formula, symmetry, system, functional, result, lab value
rhombohedral ordered MgSe0.25Te0.75, "R3m, #160", (0001)-plane biaxial strain: -1.6%, DSH, calculated E_g (direct) 3.518 eV, -
cubic Co3CdN, "Pm-3m, #221", -, DFT (r2SCAN), cell volume per atom 11 Å^3/atom, volume = 11.34 Å³/atom (diffraction)